We ran r²SCAN on PuCoC₂ (Amm2) and found that its n(Pu 6d) per atom summed over filled states is 2.2, its barycentre of the filled part of the Pu 6d band referenced to the Fermi energy is -4.18 eV, its n(Pu 5f) per atom summed over filled states is 5.3, its barycentre of the filled part of the Pu 5f band referenced to the Fermi energy is -1.05 eV, its n(Co 3d) per atom summed over filled states is 7.7 and its barycentre of the filled part of the Co 3d band referenced to the Fermi energy is -1.96 eV.

We ran HSE06 on Rb₂NiCl₆ (Fm3̄m) and found that its calculated band gap is 1.65 eV.

We ran r²SCAN on Y3RhPt2 (Cmmm) and found that its real dielectric function ε1(633 nm) is -4.7 and its imaginary permittivity ε″ at 633 nm is 9.9.

When Ba3Zn4Al2 (C2/m) is calculated with r²SCAN, the bulk modulus is 35 GPa.

When In₆Ga₈Sn (R3̄) is calculated with r²SCAN, the bare intraband plasma frequency ħω_p is 7.12 eV, the minimum unscreened ħω_p over polarizations is 6.89 eV, the ħω of the lowest plasmon is 12.38 eV, the localized surface plasmon resonance quality factor −ε1/ε2 at 633 nm is 1.2, the solar energy absorption of an opaque layer is 20 % and the daylight transmission at 10 nm thickness is 15 %.

When YScAl (Cmcm) is calculated with r²SCAN, the N(EF) is 0.81 per eV per atom.

As measured, CsCeCdSe3 (Cmcm) has a volume of 32.91 Å³/atom (153 K, diffraction). When CsCeCdSe₃ (Cmcm) is calculated with r²SCAN+rVV10, the mean atomic volume is 32.9 Å³/atom.

When La2AgZn3 (Fmmm) is calculated with r²SCAN, the C_abs/V of a small sphere in water (400–700 nm) is 29 μm²/μm³ and the C_abs/V of a small sphere in water (700–1350 nm) is 4.5 μm²/μm³.

We ran r²SCAN on Rb₂PuO₄ (I4/mmm) and found that its distance to the convex hull is 0.0 meV/atom, its cohesive energy per atom is 4.76 eV atom⁻¹, its mass density is 6.13 g/cm^3 and its spin-orbit-corrected formation energy per atom is -2.517 eV atom⁻¹.

When Ba₂AuP₃ (P2₁/c) is calculated with r²SCAN+rVV10, the conduction-band effective mass is 0.80 m_e.

When K₂Zn₃SiAs₄ (C222) is calculated with r²SCAN, the mean atomic volume is 23.3 Å³/atom.

We ran r²SCAN+rVV10 on RbLiTlSe₂ (C2/m) and found that its interband ε2 at 0.5 eV is 0.00, its interband ε2 at 0.75 eV is 0.00, its interband ε2 at 1 eV is 0.00, its interband ε2 at 1.25 eV is 0.00, its interband ε2 at 1.5 eV is 0.07 and its interband ε2 at 2 eV is 0.95.

We ran r²SCAN on SrVO₂(SeO₃)F (Pbca) and found that its absolute value of eQV_zz/h at the vanadium nucleus is 7.93 MHz, its maximum vanadium nuclear quadrupole resonance (NQR) frequency is 1.64 MHz, its Vzz at the Se nucleus is -37.7 ×10²¹ V/m², its asymmetry parameter η of the Se EFG tensor is 0.32, its Vzz at the F nucleus is 5.28 ×10²¹ V/m² and its asymmetry parameter η of the F EFG tensor is 0.21.

When YAuAl (Pnma) is calculated with r²SCAN, the E_f is -0.89 eV atom⁻¹.

When CsK₂InBr₆ (R3) is calculated with r²SCAN+rVV10, the energy separation ΔE to the next valence band is 0.00 eV.

We ran r²SCAN on CaLaAu₂ (P2₁/m) and found that its bandwidth of hyperbolic dispersion is 0.00 eV and its mean imaginary dielectric constant ε₂ due to interband transitions at wavelengths of 800 to 2500 nm is 35.

We ran r²SCAN+U+rVV10 on Mn₃FeCl₈ (C2/m) and found that its minimum Fe–Cl interatomic distance is 2.49 Å and its minimum Mn–Cl interatomic distance is 2.53 Å.

We ran r²SCAN on AuZn₃Ga (P2₁) and found that its real dielectric function ε1(633 nm) is -21 and its imaginary permittivity ε″ at 633 nm is 32.

Experiment gives K2SeO4 (Pnma) a formation enthalpy of -1110 kJ/mol (298 K). We ran r²SCAN on K2SeO4 (Fddd) and found that its E_f is -1.54 eV atom⁻¹.

We ran r²SCAN+rVV10 on BiSeBr (Pnma) and found that its ratio of bulk to shear moduli (K/G) is 2.53, its longitudinal wave velocity is 2.23 km/s, its transverse wave speed cT is 1.13 km/s, its average sound velocity is 1.27 km/s, its Debye temperature TD is 122 K and its minimum lattice thermal conductivity is 0.26 W/(m·K).

When FrTlNiF6 (Imma) is calculated with HSE06, the maximum absolute site-projected moment within Ni spheres is 1.74 μ_B.

We ran r²SCAN on La₃HfPd₁₂ (P4/mmm) and found that its minimum Hf–Pd interatomic distance is 2.79 Å, its closest Pd–Pd contact distance is 2.79 Å and its minimum La–Pd interatomic distance is 2.93 Å.

We ran r²SCAN on GdPd3As2 (C2/m) and found that its slope of ln(magnetic moment) vs. ln(volume) is 0.01 and its bulk modulus under hydrostatic loading is 130 GPa.

We ran r²SCAN on Y₃Sc₂Cu₃ (Immm) and found that its Vzz at the Sc nucleus is 3.34 ×10²¹ V/m², its asymmetry parameter η of the Sc EFG tensor is 0.28, its absolute value of eQV_zz/h at the scandium nucleus is 17.8 MHz and its maximum scandium nuclear quadrupole resonance (NQR) frequency is 3.78 MHz.